DFT results

crystal & symmetry & system & theory & remark & result & measured \\
\hline
MoP & Pnma & - & GGA-PBEsol & - & density of electronic states g(E) within roughly 0.2 eV on either side of the Fermi level 0.522 states/eV per atom & - \\
GeSnO$_3$ & R$\bar{3}$ & - & HSE & - & calculated energy gap 3.8 eV & - \\
AlCu$_2$Ru & F$\bar{4}$3m & - & HSE & - & lowest zone-center optical phonon frequency (negative if imaginary) 174.5 cm-1 & - \\
ordered AlAs$_{0.4}$Sb$_{0.6}$ & I$\bar{4}$m2 & -2% (001) biaxial strain & r²SCAN & - & ΔE vs. the undeformed cell 6.895 meV/atom; ⟨σ$_∥$⟩ (tension positive) -2.111 GPa & - \\
Sc2PN & P4/mmm & at 4.5 GPa & HSE12 & - & average volume per atom 15 Å³/atom & - \\
Al$_2$BaO$_4$ & P6$_3$22 & applied [1$\bar{1}$00]–[0001] shear of +3.6% & r²SCAN & - & ΔE vs. the undeformed cell 1.795 meV/atom; shearing stress 1.117 GPa & - \\
ordered Mg$_{0.8}$Zn$_{0.2}$Se & R$\bar{3}$m & - & GGA-PBEsol & - & Θ$_D$ (elastic) 362.0 K & - \\
PtPdF$_6$ & R$\bar{3}$ & uniaxial [0001] strain of +0.5% & HSE & doubtful: it relaxed to a cell whose proportions differ from the given one's by over 8% & density of electronic states g(E) within roughly 0.2 eV on either side of the Fermi level 0.562 states/eV per atom; ΔE vs. the undeformed cell 0.034 meV/atom; uniaxial tensile stress (negative in compression) 0.172 GPa & - \\
ordered MoS$_{0.5}$Se$_{1.5}$ & C2/m & keeping the Zr$_2$SSe$_3$ lattice & r2SCAN+rVV10 & - & density of electronic states g(E) within roughly 0.4 eV on either side of the Fermi level 0.484 states/eV per atom; spin polarisation near the Fermi level 34.46 %; largest atomic spin magnetic moment 1.902 μB & - \\
Ti$_2$LaGe$_4$ & I4/mmm & - & GGA-PBEsol & - & average volume per atom 18 Å³/atom & - \\
Pt$_2$Rh & P$\bar{3}$m1 & - & HSE & - & density of electronic states g(E) within roughly 0.2 eV on either side of the Fermi level 1.289 states/eV per atom; average electron speed at the Fermi level 4.977 10⁵ m/s & - \\
AuV & P4/nmm & - & GGA-PBEsol & - & ρ 13.69 g cm⁻³; average nearest-neighbor distance 2.641 Å; length of lattice vector a 3.175 Å; c-axis length 5.968 Å; avg. NN distance at the V site (14 neighbors) 2.842 Å & - \\
AgBaC$_2$ & P4/mmm & - & DFT-LDA & - & density of electronic states g(E) within roughly 0.2 eV on either side of the Fermi level 0.921 states/eV per atom & - \\
GaIr$_2$Hf & I4/mmm & - & HSE03+SOC & - & density of electronic states g(E) within roughly 0.2 eV on either side of the Fermi level 0.193 states/eV per atom; average electron speed at the Fermi level 9.699 10⁵ m/s & - \\
Ga3NAs2 & P3m1 & at 1.5 GPa & MS-PBEl & - & average volume per atom 19 Å³/atom & - \\
Al$_2$Ni & P$\bar{3}$m1 & - & GGA-PBEsol & - & average volume per atom 13 Å³/atom & - \\
Cd$_3$ZnO$_2$S$_2$ & C2 & - & r²SCAN & - & ΔH$_f$ -1.0 eV per atom & - \\
Cr$_2$SrC$_2$ & I4/mmm & +1% (001) biaxial strain & r²SCAN & - & net magnetization 0.8 μ_B/atom & - \\
InScSe$_2$ & R$\bar{3}$m & - & DFT-LDA & doubtful: it includes the strain energy of another functional's geometry & ΔH$_f$ -1.2 eV per atom & - \\
CrTiN$_2$ & C2/m & - & GGA-PBEsol & - & average volume per atom 9 Å³/atom & - \\
Ag$_2$CO$_3$ & P2$_1$/m & pressurized to 8 GPa & r²SCAN & - & length of lattice vector a 2.972 Å; cell length b 9.474 Å; c-axis length 4.776 Å; ρ 6.811 g cm⁻³; average nearest-neighbor distance 1.599 Å; minimum first-shell distance around O 1.281 Å & Ag2CO3 (P21/m): a = 4.852, b = 9.549, c = 3.254 Å (295 K, synchrotron X-ray powder diffraction, on the paper's own axes); Ag2CO3 (P21/m) at ambient pressure: density = 6.077 g/cm³ (given as specific gravity) \\
8H-SiC & - & - & GGA-PBEsol & - & average volume per atom 10 Å³/atom & volume = 10.34 Å³/atom (8-layer polytype, diffraction) \\
inverse Heusler GaFeMn$_2$ & F$\bar{4}$3m & -1% (001) biaxial strain & r²SCAN & - & average volume per atom 12 Å³/atom & - \\
MoNbSi$_4$ & P4/mmm & - & GGA-PBEsol & - & bulk modulus B 200 GPa & - \\
AlNa$_3$As$_2$ & Ibam & - & DFT-LDA & - & ΔH$_f$ -0.5 eV per atom & - \\
InGaNAs & R3m & -3% biaxial strain in the (0001) plane & N12 & - & lowest zone-center optical phonon frequency (negative if imaginary) 20.22 cm-1 & - \\
Cu$_4$NbLi & F$\bar{4}$3m & - & HSE & - & average volume per atom 13 Å³/atom & - \\
Sc$_4$As$_3$S & Cmmm & -2% (001) biaxial strain & PET-MAD-S 1.6 (machine-learned potential) & - & average volume per atom 19 Å³/atom & - \\
β-W & - & - & r2SCAN+SOC & - & average volume per atom 16 Å³/atom & volume = 16.42 Å³/atom (diffraction) \\
LaAuO$_2$ & P2$_1$/m & - & r²SCAN & - & ΔH$_f$ -2.4 eV per atom & - \\
AlRh$_3$ & P6$_3$/mmc & keeping the Rh$_3$In lattice & GGA-PBEsol & - & 300 K lattice-scattering resistivity in the basal plane 49.32 uOhm cm; phonon-limited resistivity along the c axis at room temperature 53.60 uOhm cm; λ 0.532; mean free path of electrons at room temperature 3.257 nm & - \\
CuAuSrSi$_2$ & I$\bar{4}$m2 & - & WC & - & calculated energy gap 0.0 eV & - \\